Simulation summary

Calculations on Ni<sub>2</sub>PdPtGe<sub>4</sub> in Pm (ε_[001] = -2%, uniaxial) with PBE yield a volume of 15.2 Å³ per atom.
With PET-OMAD-S (machine-learned potential), we obtain for Sn<sub>2</sub>InAu in P4mm (biaxially strained by +1% in the (001) plane) a volume of 23.4 Å³ per atom.
Calculations on ZrHfSi<sub>2</sub>O<sub>8</sub> in I-4m2 with PET-OMat-S+D3(BJ) (machine-learned potential) yield a volume of 10.9 Å³ per atom.
With PBEsol, we obtain for bcc Sn a volume of 26.3 Å³ per atom. As measured, Sn (I41/amd) has a volume of 27.05 Å³/atom (diffraction).